First-principles data

[HSE06] In2B2As3Sb (No. 42), 0.5 GPa: electronic density of states near the Fermi level (within about 0.2 eV) = 0.010 states/eV per atom
[PBEsol] AlMn2 (No. 139), +1% isotropic strain within the (110) plane: electronic density of states near the Fermi level (within about 0.2 eV) = 0.876 states/eV per atom, ⟨vF⟩ = 2.175 10⁵ m/s, strain-induced change in total energy = 3.019 meV atom⁻¹, mean in-plane stress σ∥ (positive = tensile) = 4.259 GPa
[PBEsol] Fe3Si (Fm-3m), +2.4% uniaxial strain along [001], other dimensions held: electronic density of states near the Fermi level (within about 0.2 eV) = 0.852 states/eV per atom, ⟨vF⟩ = 2.322 10⁵ m/s, spin polarization near the Fermi level = 2.84 %, max. atomic spin moment ms = 2.522 μB, strain-induced change in total energy = 5.388 meV atom⁻¹, stress along the uniaxial loading direction (positive for tension) = 6.868 GPa [observed: unstrained Fe3Si (DO3 ordered, Fm-3m): ordered moment 1.35 μB (for Fe, polarized neutron diffraction)]
[PBEsol] WHf4N4 (No. 87): electronic density of states near the Fermi level (within about 0.2 eV) = 0.186 states/eV per atom
[BEEF-vdW] CrRh4RuAl2 (P4/mmm): electronic density of states near the Fermi level (within about 0.2 eV) = 0.718 states/eV per atom, spin polarization near the Fermi level = -16.29 %, max. atomic spin moment ms = 2.268 μB
[rev-vdW-DF2] GeSnO2I2 (P4mm), on the lattice of GeSnO2Br2: electronic density of states near the Fermi level (within about 0.2 eV) = 0.544 states/eV per atom
[r²SCAN] AuInSb (No. 216), at the lattice parameters of InNiSb: electronic density of states near the Fermi level (within about 0.2 eV) = 0.494 states/eV per atom, ⟨vF⟩ = 8.167 10⁵ m/s
[PBEsol] Sn4MgSe5 (No. 166): electronic density of states near the Fermi level (within about 0.2 eV) = 0.038 states/eV per atom
[r2SCAN+rVV10] CuO (Cmce): electronic density of states near the Fermi level (within about 0.2 eV) = 0.643 states/eV per atom
[r²SCAN] Sr3Al2Ge2 (Immm), -0.75% biaxial strain in the (100) plane: electronic density of states near the Fermi level (within about 0.2 eV) = 0.260 states/eV per atom, strain-induced change in total energy = 1.171 meV atom⁻¹, mean in-plane stress σ∥ (positive = tensile) = -0.791 GPa
[OFR2] ZrTe2 (No. 186), uniaxial strain ∥ [11-20]: +3.6%: electronic density of states near the Fermi level (within about 0.2 eV) = 0.258 states/eV per atom
[LDA] MoCoAs2 (No. 194): electronic density of states near the Fermi level (within about 0.2 eV) = 0.509 states/eV per atom
[LDA] Ba2InP2 (Cmc21), +1.5% biaxial strain in the (001) plane (remark: doubtful): electronic density of states near the Fermi level (within about 0.2 eV) = 0.318 states/eV per atom
[r²SCAN] A15 IrTi3, uniaxial ε_[110] = +2.25%, ε⊥ = 0 (remark: doubtful: the cells may differ in a second way, such as a distortion that only some of them made, so their differences needn't come from the stated change): electronic density of states near the Fermi level (within about 0.2 eV) = 1.228 states/eV per atom
[rev-vdW-DF2] TiMnTe4 (P-3m1), +3% biaxial strain in the (0001) plane, other dimensions held: electronic density of states near the Fermi level (within about 0.2 eV) = 0.670 states/eV per atom, spin polarization near the Fermi level = -19.22 %, max. atomic spin moment ms = 2.972 μB, magnetocrystalline anisotropy energy (positive for an easy axis) = 0.265 meV atom⁻¹, MAE density (easy axis if positive) = 1.556 MJ/m³, M_orb for the most magnetic atomic species = 0.077 μB
[r2SCAN+SOC] HfWTe4 (No. 8): electronic density of states near the Fermi level (within about 0.2 eV) = 0.613 states/eV per atom